DFT results

Formula, Symmetry, System, lab value, Theory, Remark, Result
Sc2InAlN4, C2/m, -, -, GGA-PBEsol, -, calculated largest spacing between adjacent energy levels near the Fermi level 1.591 eV; calculated energy gap between occupied and unoccupied states 1.591 eV
ZrNCl (zirconium chloronitride), -, "Cl-site I in a sheet, 1 in 8", -, HSE06@PBE, -, calculated largest spacing between adjacent energy levels near the Fermi level 3.063 eV; calculated energy gap between occupied and unoccupied states 3.063 eV
trigonal SnGe2SeTe2, "P3m1, #156", "Se-site Cl, 1 in 4", -, optB88-vdW, -, calculated largest spacing between adjacent energy levels near the Fermi level 0.622 eV; calculated energy gap between occupied and unoccupied states 0.000 eV
monoclinic SiGe3O8, "C2, #5", "neutral O vacancy (site 3 of 4), 24-atom cell", -, HSE06@PBE, -, calculated largest spacing between adjacent energy levels near the Fermi level 5.619 eV; calculated energy gap between occupied and unoccupied states 5.619 eV
trigonal W2Mo2Se5Te3, "P3m1, #156", -, -, HSE06@PBE, -, calculated largest spacing between adjacent energy levels near the Fermi level 0.812 eV; calculated energy gap between occupied and unoccupied states 0.812 eV
hexagonal SnC (tin monocarbide), "P63mc, #186", under +0.8% of biaxial strain in the (0001) plane, -, PW91, -, calculated largest spacing between adjacent energy levels near the Fermi level 0.835 eV; calculated energy gap between occupied and unoccupied states 0.835 eV
monoclinic Si2GeO6, "C2, #5", -, -, GGA-PBEsol, -, calculated largest spacing between adjacent energy levels near the Fermi level 4.475 eV; calculated energy gap between occupied and unoccupied states 4.475 eV
trigonal Ga4Se3S, "P3m1, #156", -, -, HSE, -, calculated largest spacing between adjacent energy levels near the Fermi level 1.833 eV; calculated energy gap between occupied and unoccupied states 1.833 eV
tetragonal HfSi5N8, "I-4, #82", "neutral Si vacancy (site 2 of 2), 28-atom cell", -, HSE06@PBE, "doubtful: the cell, or its vacuum, may be too small for this result", calculated largest spacing between adjacent energy levels near the Fermi level 2.169 eV; calculated energy gap between occupied and unoccupied states 1.403 eV; total magnetic moment per cell 2 μ_B; maximum site-projected spin moment 0.233 μ_B
monoclinic GeS2 (germanium disulphide), "C2/m, #12", -, GeS2 (phase not stated): band gap 3.4 eV, rSCAN, -, calculated largest spacing between adjacent energy levels near the Fermi level 2.204 eV; calculated energy gap between occupied and unoccupied states 2.204 eV
alpha-GeTe, R3m, -, band gap 0.6 eV (distorted rock salt), HSE06@PBE, -, calculated largest spacing between adjacent energy levels near the Fermi level 0.685 eV; calculated energy gap between occupied and unoccupied states 0.685 eV
monoclinic lanthanum orthotantalate, -, "neutral O vacancy (site 4 of 4), 24-atom cell", -, HSE03, -, calculated largest spacing between adjacent energy levels near the Fermi level 3.494 eV; calculated energy gap between occupied and unoccupied states 1.115 eV
hexagonal MoSeTe, "P-6m2, #187", -, -, HSE, -, calculated largest spacing between adjacent energy levels near the Fermi level 0.768 eV; calculated energy gap between occupied and unoccupied states 0.768 eV
cubic elpasolite cesium sodium yttrium fluoride, -, "Y-site Zr, 1 in 4", -, GGA-PBE, -, calculated largest spacing between adjacent energy levels near the Fermi level 6.821 eV; calculated energy gap between occupied and unoccupied states 0.000 eV
monoclinic NbBr4 (niobium(IV) bromide), "C2/m, #12", -, -, PBE0, -, calculated largest spacing between adjacent energy levels near the Fermi level 2.530 eV; calculated energy gap between occupied and unoccupied states 2.530 eV
trigonal Zn2SSe, "P3m1, #156", "neutral S vacancy (site 1 of 3), 48-atom cell", -, HSEsol, -, calculated largest spacing between adjacent energy levels near the Fermi level 2.025 eV; calculated energy gap between occupied and unoccupied states 2.025 eV
rhombohedral InGaAl2P4, "R3m, #160", "Al-site Pb (site 1 of 2), 1 in 8", -, GGA-PBEsol, -, calculated largest spacing between adjacent energy levels near the Fermi level 0.264 eV; calculated energy gap between occupied and unoccupied states 0.000 eV
GeSb2SeTe3, -, "Sb-site Sn (next to 6 Te) in a sheet, 25% Sn", -, GGA-PBEsol, -, calculated largest spacing between adjacent energy levels near the Fermi level 0.370 eV; calculated energy gap between occupied and unoccupied states 0.000 eV
trigonal MgCdZn2S4, "P3m1, #156", -, -, GGA-PBEsol, -, calculated largest spacing between adjacent energy levels near the Fermi level 1.611 eV; calculated energy gap between occupied and unoccupied states 1.611 eV
InGaSSe, P3m1, "Cl substituting for S (next to 3 In), 1 in 8", -, PBE+D3(BJ), "doubtful: the moment doesn't fit the electron count, so bands are partly filled on this k-mesh", calculated largest spacing between adjacent energy levels near the Fermi level 0.419 eV; calculated energy gap between occupied and unoccupied states 0.000 eV
ScIn3O6, R3, "Zr substituting for Sc, 1 in 4", -, optB88-vdW, -, calculated largest spacing between adjacent energy levels near the Fermi level 2.219 eV; calculated energy gap between occupied and unoccupied states 0.000 eV
tetragonal BaZrO3 (barium zirconium oxide), "P4/mmm, #123", "O-site Cl (site 1 of 2), under +1.5% of biaxial strain in the (001) plane, 16.7% Cl", "undoped BaZrO3 (cubic perovskite, Pm-3m): band gap 5.3 eV", GGA-PBEsol, doubtful, calculated largest spacing between adjacent energy levels near the Fermi level 2.878 eV; calculated energy gap between occupied and unoccupied states 0.000 eV
delafossite CuInO2, R-3m, -, -, HSE, -, calculated largest spacing between adjacent energy levels near the Fermi level 1.732 eV; calculated energy gap between occupied and unoccupied states 1.732 eV
MgZnO2, P3m1, "neutral Mg vacancy (site 1 of 3), 36-atom cell", Mg0.5Zn0.5O (alloy): band gap 4.5 eV (film), DFT-LDA, "doubtful: the moment doesn't fit the electron count, so bands are partly filled on this k-mesh", calculated largest spacing between adjacent energy levels near the Fermi level 1.692 eV; calculated energy gap between occupied and unoccupied states 0.000 eV